Computed values

LT-LiCoO2, temperature: 300 by r²SCAN => lattice thermal conductivity in its best direction at 300 K by the Boltzmann equation in r2SCAN 17.59 W/(m K), mean lattice thermal conductivity with one isotope of each element at 300 K by the Boltzmann equation in r2SCAN 17.73 W/(m K), share of the heat-carrying phonons' scattering that is by four-phonon collisions at 300 K by the Boltzmann equation in r2SCAN 7.0 %, free path beyond which half of the heat is carried at 300 K by the Boltzmann equation in r2SCAN 51.5 nm, lattice thermal conductivity along a at 300 K by the Boltzmann equation in r2SCAN 17.59 W/(m K), lattice thermal conductivity along b at 300 K by the Boltzmann equation in r2SCAN 17.59 W/(m K); vs expt.: LiCoO2 (R-3m): thermal conductivity 4 W/(m K) (polycrystal, 280 K, steady-state)
CrGeS3 (R-3), temperature: 300 by r²SCAN+rVV10 (remark: without scattering by spins) => lattice thermal conductivity in its best direction at 300 K by the Boltzmann equation in r2SCAN 29.09 W/(m K), mean lattice thermal conductivity with one isotope of each element at 300 K by the Boltzmann equation in r2SCAN 21.22 W/(m K), lattice thermal conductivity along a at 300 K by the Boltzmann equation in r2SCAN 29.09 W/(m K), lattice thermal conductivity along b at 300 K by the Boltzmann equation in r2SCAN 29.09 W/(m K), lattice thermal conductivity along c at 300 K by the Boltzmann equation in r2SCAN 3.13 W/(m K)
Ca1 Mg1 Se2 (R-3m), temperature: 300 by r²SCAN+rVV10 => lattice thermal conductivity in its best direction at 300 K by the Boltzmann equation in r2SCAN 7.47 W/(m K), mean lattice thermal conductivity with one isotope of each element at 300 K by the Boltzmann equation in r2SCAN 6.89 W/(m K), share of the heat-carrying phonons' scattering that is by four-phonon collisions at 300 K by the Boltzmann equation in r2SCAN 11.0 %, free path beyond which half of the heat is carried at 300 K by the Boltzmann equation in r2SCAN 16.2 nm, lattice thermal conductivity along a at 300 K by the Boltzmann equation in r2SCAN 6.10 W/(m K), lattice thermal conductivity along b at 300 K by the Boltzmann equation in r2SCAN 6.10 W/(m K)
argutite (GeO2), temperature: 300, grain: 20 by r²SCAN => lattice thermal conductivity in its best direction at 300 K by the Boltzmann equation in r2SCAN 62.22 W/(m K), mean lattice thermal conductivity with one isotope of each element at 300 K by the Boltzmann equation in r2SCAN 49.34 W/(m K), share of the heat-carrying phonons' scattering that is by four-phonon collisions at 300 K by the Boltzmann equation in r2SCAN 2.5 %, free path beyond which half of the heat is carried at 300 K by the Boltzmann equation in r2SCAN 61.9 nm, lattice thermal conductivity along a at 300 K by the Boltzmann equation in r2SCAN 39.02 W/(m K), lattice thermal conductivity along b at 300 K by the Boltzmann equation in r2SCAN 39.02 W/(m K); vs expt.: GeO2 (P42/mnm): thermal conductivity 52.9 W/(m K) (film, 1100 nm, along c, 300 K, time-domain thermoreflectance)
ScSbO4 (Cmmm), temperature: 300 by r²SCAN => lattice thermal conductivity in its best direction at 300 K by the Boltzmann equation in r2SCAN 51.17 W/(m K), mean lattice thermal conductivity with one isotope of each element at 300 K by the Boltzmann equation in r2SCAN 33.71 W/(m K), share of the heat-carrying phonons' scattering that is by four-phonon collisions at 300 K by the Boltzmann equation in r2SCAN 3.4 %, free path beyond which half of the heat is carried at 300 K by the Boltzmann equation in r2SCAN 59.2 nm, lattice thermal conductivity along a at 300 K by the Boltzmann equation in r2SCAN 29.65 W/(m K), lattice thermal conductivity along b at 300 K by the Boltzmann equation in r2SCAN 19.74 W/(m K)
S1 Si1 (Cmc21) by r²SCAN+rVV10 => lattice thermal conductivity in its best direction at 300 K by the Boltzmann equation in r2SCAN 21.44 W/(m K)
CuAlSi2P4 (I-4), temperature: 300, grain: 20 by r²SCAN => lattice thermal conductivity in its best direction at 300 K by the Boltzmann equation in r2SCAN 30.88 W/(m K), mean lattice thermal conductivity with one isotope of each element at 300 K by the Boltzmann equation in r2SCAN 30.81 W/(m K), share of the heat-carrying phonons' scattering that is by four-phonon collisions at 300 K by the Boltzmann equation in r2SCAN 5.5 %, free path beyond which half of the heat is carried at 300 K by the Boltzmann equation in r2SCAN 419.4 nm, lattice thermal conductivity along a at 300 K by the Boltzmann equation in r2SCAN 30.88 W/(m K), lattice thermal conductivity along b at 300 K by the Boltzmann equation in r2SCAN 30.88 W/(m K)
Be2 Po3 Zn1 (Fdd2), temperature: 300 by r²SCAN => lattice thermal conductivity in its best direction at 300 K by the Boltzmann equation in r2SCAN 12.30 W/(m K), mean lattice thermal conductivity with one isotope of each element at 300 K by the Boltzmann equation in r2SCAN 11.12 W/(m K), share of the heat-carrying phonons' scattering that is by four-phonon collisions at 300 K by the Boltzmann equation in r2SCAN 10.7 %, free path beyond which half of the heat is carried at 300 K by the Boltzmann equation in r2SCAN 236.9 nm, lattice thermal conductivity along a at 300 K by the Boltzmann equation in r2SCAN 12.30 W/(m K), lattice thermal conductivity along b at 300 K by the Boltzmann equation in r2SCAN 9.52 W/(m K)
thortveitite-type Sc2Si2O7, temperature: 300 by r²SCAN => lattice thermal conductivity in its best direction at 300 K by the Boltzmann equation in r2SCAN 11.85 W/(m K), mean lattice thermal conductivity with one isotope of each element at 300 K by the Boltzmann equation in r2SCAN 10.57 W/(m K), share of the heat-carrying phonons' scattering that is by four-phonon collisions at 300 K by the Boltzmann equation in r2SCAN 10.9 %, free path beyond which half of the heat is carried at 300 K by the Boltzmann equation in r2SCAN 48.6 nm, lattice thermal conductivity along a at 300 K by the Boltzmann equation in r2SCAN 10.34 W/(m K), lattice thermal conductivity along b at 300 K by the Boltzmann equation in r2SCAN 9.48 W/(m K); vs expt.: thermal conductivity 9.3 W/(m K) (polycrystal, 295 K, steady-state thermoreflectance)
Ba1 Ca1 In1 Te4 Y1 (P2/m), temperature: 300 by r²SCAN => lattice thermal conductivity in its best direction at 300 K by the Boltzmann equation in r2SCAN 1.00 W/(m K), mean lattice thermal conductivity with one isotope of each element at 300 K by the Boltzmann equation in r2SCAN 0.91 W/(m K), share of the heat-carrying phonons' scattering that is by four-phonon collisions in r2SCAN at 300 K 23 %, free path beyond which half of the heat is carried at 300 K by the Boltzmann equation in r2SCAN 5.6 nm, lattice thermal conductivity along a at 300 K by the Boltzmann equation in r2SCAN 0.90 W/(m K), lattice thermal conductivity along b at 300 K by the Boltzmann equation in r2SCAN 1.00 W/(m K)
vaterite-type GdBO3 (C2/c), temperature: 300 by r²SCAN (remark: without scattering by spins) => lattice thermal conductivity in its best direction at 300 K by the Boltzmann equation in r2SCAN 8.20 W/(m K), mean lattice thermal conductivity with one isotope of each element at 300 K by the Boltzmann equation in r2SCAN 7.16 W/(m K), lattice thermal conductivity along a at 300 K by the Boltzmann equation in r2SCAN 6.54 W/(m K), lattice thermal conductivity along b at 300 K by the Boltzmann equation in r2SCAN 6.60 W/(m K), lattice thermal conductivity along c at 300 K by the Boltzmann equation in r2SCAN 7.68 W/(m K)
delafossite CuInO2 by r²SCAN => lattice thermal conductivity in its best direction at 300 K by the Boltzmann equation in r2SCAN 37.50 W/(m K)
Mg2 S1 Se1 (Pna21) by r²SCAN => lattice thermal conductivity in its best direction at 300 K by the Boltzmann equation in r2SCAN 12.13 W/(m K)
Cs1 Hf1 K1 Mo1 N4 (P213), temperature: 300 by r²SCAN => lattice thermal conductivity in its best direction at 300 K by the Boltzmann equation in r2SCAN 1.12 W/(m K), mean lattice thermal conductivity with one isotope of each element at 300 K by the Boltzmann equation in r2SCAN 1.12 W/(m K), share of the heat-carrying phonons' scattering that is by four-phonon collisions at 300 K by the Boltzmann equation in r2SCAN 16.2 %, free path beyond which half of the heat is carried at 300 K by the Boltzmann equation in r2SCAN 12.8 nm, lattice thermal conductivity along a at 300 K by the Boltzmann equation in r2SCAN 1.12 W/(m K), lattice thermal conductivity along b at 300 K by the Boltzmann equation in r2SCAN 1.12 W/(m K)
Al2 O5 Sn1 (Pbam), temperature: 300, grain: 20 by r²SCAN => lattice thermal conductivity in its best direction at 300 K by the Boltzmann equation in r2SCAN 32.92 W/(m K), mean lattice thermal conductivity with one isotope of each element at 300 K by the Boltzmann equation in r2SCAN 20.15 W/(m K), share of the heat-carrying phonons' scattering that is by four-phonon collisions at 300 K by the Boltzmann equation in r2SCAN 18.0 %, free path beyond which half of the heat is carried at 300 K by the Boltzmann equation in r2SCAN 73.4 nm, lattice thermal conductivity along a at 300 K by the Boltzmann equation in r2SCAN 12.81 W/(m K), lattice thermal conductivity along b at 300 K by the Boltzmann equation in r2SCAN 13.98 W/(m K)
S1 Se2 (C2), temperature: 300 by r²SCAN+rVV10 => lattice thermal conductivity in its best direction at 300 K by the Boltzmann equation in r2SCAN 3.80 W/(m K), mean lattice thermal conductivity with one isotope of each element at 300 K by the Boltzmann equation in r2SCAN 1.80 W/(m K), share of the heat-carrying phonons' scattering that is by four-phonon collisions at 300 K by the Boltzmann equation in r2SCAN 13.2 %, free path beyond which half of the heat is carried at 300 K by the Boltzmann equation in r2SCAN 10.6 nm, lattice thermal conductivity along a at 300 K by the Boltzmann equation in r2SCAN 0.89 W/(m K), lattice thermal conductivity along b at 300 K by the Boltzmann equation in r2SCAN 0.63 W/(m K)
Lu2 S5 Sn1 (Imm2), temperature: 300 by r²SCAN => lattice thermal conductivity in its best direction at 300 K by the Boltzmann equation in r2SCAN 7.94 W/(m K), mean lattice thermal conductivity with one isotope of each element at 300 K by the Boltzmann equation in r2SCAN 4.86 W/(m K), share of the heat-carrying phonons' scattering that is by four-phonon collisions at 300 K by the Boltzmann equation in r2SCAN 14.6 %, free path beyond which half of the heat is carried at 300 K by the Boltzmann equation in r2SCAN 40.3 nm, lattice thermal conductivity along a at 300 K by the Boltzmann equation in r2SCAN 7.94 W/(m K), lattice thermal conductivity along b at 300 K by the Boltzmann equation in r2SCAN 2.31 W/(m K)
MgSc2O4 (Fd-3m), temperature: 300 by r²SCAN => lattice thermal conductivity in its best direction at 300 K by the Boltzmann equation in r2SCAN 23.06 W/(m K), mean lattice thermal conductivity with one isotope of each element at 300 K by the Boltzmann equation in r2SCAN 23.23 W/(m K), share of the heat-carrying phonons' scattering that is by four-phonon collisions at 300 K by the Boltzmann equation in r2SCAN 3.5 %, free path beyond which half of the heat is carried at 300 K by the Boltzmann equation in r2SCAN 113.1 nm, lattice thermal conductivity along a at 300 K by the Boltzmann equation in r2SCAN 23.06 W/(m K), lattice thermal conductivity along b at 300 K by the Boltzmann equation in r2SCAN 23.06 W/(m K)
LiYFeH6 (F-43m), temperature: 300 by r²SCAN => lattice thermal conductivity in its best direction at 300 K by the Boltzmann equation in r2SCAN 4.15 W/(m K), mean lattice thermal conductivity with one isotope of each element at 300 K by the Boltzmann equation in r2SCAN 4.17 W/(m K), share of the heat-carrying phonons' scattering that is by four-phonon collisions at 300 K by the Boltzmann equation in r2SCAN 19.0 %, free path beyond which half of the heat is carried at 300 K by the Boltzmann equation in r2SCAN 21.3 nm, lattice thermal conductivity along a at 300 K by the Boltzmann equation in r2SCAN 4.15 W/(m K), lattice thermal conductivity along b at 300 K by the Boltzmann equation in r2SCAN 4.15 W/(m K)
Ga1 Lu1 O3 (P63cm), temperature: 300 by r²SCAN => lattice thermal conductivity in its best direction at 300 K by the Boltzmann equation in r2SCAN 16.88 W/(m K), mean lattice thermal conductivity with one isotope of each element at 300 K by the Boltzmann equation in r2SCAN 15.41 W/(m K), share of the heat-carrying phonons' scattering that is by four-phonon collisions at 300 K by the Boltzmann equation in r2SCAN 3.9 %, free path beyond which half of the heat is carried at 300 K by the Boltzmann equation in r2SCAN 133.7 nm, lattice thermal conductivity along a at 300 K by the Boltzmann equation in r2SCAN 14.41 W/(m K), lattice thermal conductivity along b at 300 K by the Boltzmann equation in r2SCAN 14.41 W/(m K)
CaMgO2 (R-3m), temperature: 300, grain: 20 by r²SCAN => lattice thermal conductivity in its best direction at 300 K by the Boltzmann equation in r2SCAN 16.28 W/(m K), mean lattice thermal conductivity with one isotope of each element at 300 K by the Boltzmann equation in r2SCAN 15.31 W/(m K), share of the heat-carrying phonons' scattering that is by four-phonon collisions at 300 K by the Boltzmann equation in r2SCAN 10.6 %, free path beyond which half of the heat is carried at 300 K by the Boltzmann equation in r2SCAN 18.2 nm, lattice thermal conductivity along a at 300 K by the Boltzmann equation in r2SCAN 14.05 W/(m K), lattice thermal conductivity along b at 300 K by the Boltzmann equation in r2SCAN 14.05 W/(m K)
AlN (F-43m), temperature: 300, grain: 2 by r²SCAN => lattice thermal conductivity in its best direction at 300 K by the Boltzmann equation in r2SCAN 312.70 W/(m K), mean lattice thermal conductivity with one isotope of each element at 300 K by the Boltzmann equation in r2SCAN 313.04 W/(m K), share of the heat-carrying phonons' scattering that is by four-phonon collisions at 300 K by the Boltzmann equation in r2SCAN 2.0 %, free path beyond which half of the heat is carried at 300 K by the Boltzmann equation in r2SCAN 170.3 nm, lattice thermal conductivity along a at 300 K by the Boltzmann equation in r2SCAN 312.70 W/(m K), lattice thermal conductivity along b at 300 K by the Boltzmann equation in r2SCAN 312.70 W/(m K); vs expt.: AlN (P63mc): thermal conductivity 2.5 W/(cm K), or 250 W/(m K) (single crystal, 300 K, grown by sublimation)
Ag2 Ge1 Mg1 Te4 (I-4), temperature: 300 by r²SCAN+rVV10 => lattice thermal conductivity in its best direction at 300 K by the Boltzmann equation in r2SCAN 0.89 W/(m K), mean lattice thermal conductivity with one isotope of each element at 300 K by the Boltzmann equation in r2SCAN 0.88 W/(m K), share of the heat-carrying phonons' scattering that is by four-phonon collisions at 300 K by the Boltzmann equation in r2SCAN 28.4 %, free path beyond which half of the heat is carried at 300 K by the Boltzmann equation in r2SCAN 35.4 nm, lattice thermal conductivity along a at 300 K by the Boltzmann equation in r2SCAN 0.89 W/(m K), lattice thermal conductivity along b at 300 K by the Boltzmann equation in r2SCAN 0.89 W/(m K)
rutile HfO2 (P42/mnm), temperature: 300 by r²SCAN => lattice thermal conductivity in its best direction at 300 K by the Boltzmann equation in r2SCAN 34.45 W/(m K), mean lattice thermal conductivity with one isotope of each element at 300 K by the Boltzmann equation in r2SCAN 26.55 W/(m K), share of the heat-carrying phonons' scattering that is by four-phonon collisions at 300 K by the Boltzmann equation in r2SCAN 5.3 %, free path beyond which half of the heat is carried at 300 K by the Boltzmann equation in r2SCAN 54.9 nm, lattice thermal conductivity along a at 300 K by the Boltzmann equation in r2SCAN 22.38 W/(m K), lattice thermal conductivity along b at 300 K by the Boltzmann equation in r2SCAN 22.38 W/(m K); vs expt.: HfO2 (phase not stated): thermal conductivity 1.7 W/(m K)